Calculated properties

SrCaRu₂O₆ (I4̄2m, tetragonal), uniaxial strain ∥ [100]: -1.5% by DFT (PBE) → magnetic moment 0.38 μB/atom
Ba₂SrTi₃O₉ (Cmmm, orthorhombic), under biaxial strain of +2% in the (001) plane by rigid-ion Morse (force field) → volume 12.8 Å³/atom
berlinite (aluminum phosphate) (P3₂21, trigonal), uniaxial strain ∥ [112̄0]: -1.5% by DFT (PBEsol) → volume 13.1 Å³/atom [experiment: unstrained AlPO4 (P3121): volume 12.86 Å³/atom (diffraction)]
TiV₃O₈ (Pmm2, orthorhombic) by r2SCAN meta-GGA → largest spin moment on one atom 0.888 μB
Ca₂TiGeO₆ (R3, rhombohedral) by DFT (PBE) → lowest optical phonon at the zone centre (negative if imaginary) 169.7 cm⁻¹
Sn₃GeO₈ (P2, monoclinic), [010] axis strained by +2%, remaining dimensions unchanged by HSE06@PBE → calculated smallest direct gap 2.821 eV
YGaAlN₃ (Cm, monoclinic), uniaxial strain ∥ [100]: -1.5% by DFT (PBE) → longest distance from Ga to its first shell of neighbours 2.011 Å, mean transverse strain 0.524 %
CdSnMgO3 (P4mm) by PBE+D3(BJ) → volume 14.1 Å³/atom
InGa₃O₆ (R3, rhombohedral), under biaxial strain of +2% in the (0001) plane by DFT (PBEsol) → lattice constant a 5.237 Å, lattice constant c 13.48 Å, density 6.533 g/cm³, mean distance to the nearest neighbour 1.975 Å, shortest distance from Ga to its first shell of neighbours 1.948 Å, longest distance from Ga to its first shell of neighbours 2.122 Å
CuInW₂O₈ (P2, monoclinic) by DFT (PBEsol) → calculated smallest direct gap 0.702 eV
KNa₂PS₄ (I4̄2m, tetragonal), at the lattice parameters of KAg₂PS₄ by DFT (PBE) → calculated smallest direct gap 2.693 eV
Mg2Cd2HgSe5 (R3m) by PET-MAD-S 1.6 (machine-learned potential) → formation energy -0.94 eV/atom